{"compound": "ZnCd4SSe2Te2", "space_group": "Cm", "method": "GGA-PBE", "atomic volume [Å³ per atom]": 30.0}
{"compound": "inverse spinel Cd₂SnO₄", "space_group": "Imma, no. 74", "method": "SevenNet-0 (machine-learned potential)", "atomic volume [Å³ per atom]": 14.7, "experiment": "Cd2SnO4 (Pbam): volume 12.51 Å³/atom (diffraction)"}
{"compound": "AlInCO", "space_group": "P3m1, no. 156", "method": "MACE-MPA-0 (machine-learned potential)", "atomic volume [Å³ per atom]": 14.8}
{"compound": "Ta₃Nb₃C₄N₂", "space_group": "Pm, no. 6", "method": "r²SCAN", "atomic volume [Å³ per atom]": 12.0}
{"compound": "Ta₅Sb₃As", "space_group": "Cm, no. 8", "method": "GGA-PBEsol", "atomic volume [Å³ per atom]": 19.8}
{"compound": "zinc-blende AlAs", "space_group": "F-43m", "method": "LAK", "atomic volume [Å³ per atom]": 23.5, "experiment": "volume 22.67 Å³/atom (diffraction)"}
{"compound": "Ga₃AsSb₂", "space_group": "Imm2, no. 44", "method": "PET-MAD-S 1.6 (machine-learned potential)", "atomic volume [Å³ per atom]": 26.7}
{"compound": "Mo4S3Se5", "space_group": "Pm", "method": "LDA", "atomic volume [Å³ per atom]": 18.9}
{"compound": "SnGeO4", "space_group": "Pmn21", "method": "SevenNet-0 (machine-learned potential)", "atomic volume [Å³ per atom]": 11.1}
{"compound": "TiTaSi₂", "space_group": "Immm, no. 71", "method": "GGA-PBE", "atomic volume [Å³ per atom]": 15.3}
{"compound": "AgTe₃", "space_group": "Im3̄m, no. 229", "method": "PET-OMAD-S (machine-learned potential)", "atomic volume [Å³ per atom]": 27.4, "experiment": "AgTe3 (R3m): volume 28.44 Å³/atom (diffraction)"}
{"compound": "Na4SrCaV8O24", "space_group": "P422", "method": "GGA-PBE", "remark": "doubtful: the cell isn't fully relaxed", "atomic volume [Å³ per atom]": 15.1}
{"compound": "SiSn", "space_group": "P6₃mc, no. 186", "method": "GGA-PBE", "atomic volume [Å³ per atom]": 28.1}
{"compound": "SO₆I₂", "space_group": "C2/c, no. 15", "method": "MACE-MPA-0+D3(BJ) (machine-learned potential)", "atomic volume [Å³ per atom]": 16.7}
{"compound": "ZrTiGe2Si2", "space_group": "C2", "method": "MACE-MPA-0 (machine-learned potential)", "atomic volume [Å³ per atom]": 16.1}
{"compound": "K₂Ag₂SiGeO₆", "space_group": "C2, no. 5", "method": "PBEsol+D3", "atomic volume [Å³ per atom]": 14.1}